Calculated properties

spinel CdIn2O4 [Fd-3m, no. 227]
functional: PET-OMat-S (machine-learned potential)
volume: 14.5 Å³/atom
experiment: volume = 13.75 Å³/atom (diffraction)

CSi3 [P-4m2, no. 115], under +6.75% shear between [100] and [001]
functional: PET-MAD-S 1.6 (machine-learned potential)
strain-induced change in total energy: 23.56 meV per atom
shear component of the stress tensor: 7.634 GPa

MoSeTe [P-6m2]
functional: PBE+D3(BJ)
theoretical bandgap energy: 0.59 eV

Fe7Co [Immm], +0.5% biaxial strain in the (001) plane
functional: MACE-MPA-0 (machine-learned potential)
volume: 11.9 Å³/atom

TiSeTe [P-6m2]
functional: rev-vdW-DF2
calculated density: 5.775 g/cm3
avg. NN distance r_NN: 2.685 angstrom
cell parameter a: 3.581 angstrom
c: 13.17 angstrom
average nearest-neighbor distance at the 6-coordinate Ti site: 2.685 angstrom
experiment: TiSeTe (CdI2 type, P-3m1): density = 5.79 g/cm³ (X-ray diffraction)

cubic perovskite O3PbV
functional: optB88-vdW
density of states N(E) averaged over approximately E_F ± 0.2 eV: 0.394 states/eV per atom
spin polarization near the Fermi level: 19.35 %
maximum local spin moment: 0.349 μ_B

Al5InGa2Sb2As6 [Pm]
functional: RPBE
average electron effective mass: 0.08 mₑ

cubic O3SrV, -0.5% equibiaxial strain in (110)
functional: GGA-PBE
calculated density: 5.372 g/cm3
avg. NN distance r_NN: 2.089 angstrom
minimum distance from O to its nearest neighbors: 1.926 angstrom
maximum distance from O to its first-shell neighbors: 1.934 angstrom
out-of-plane strain ε_⊥ for the (110) orientation: 0.324 %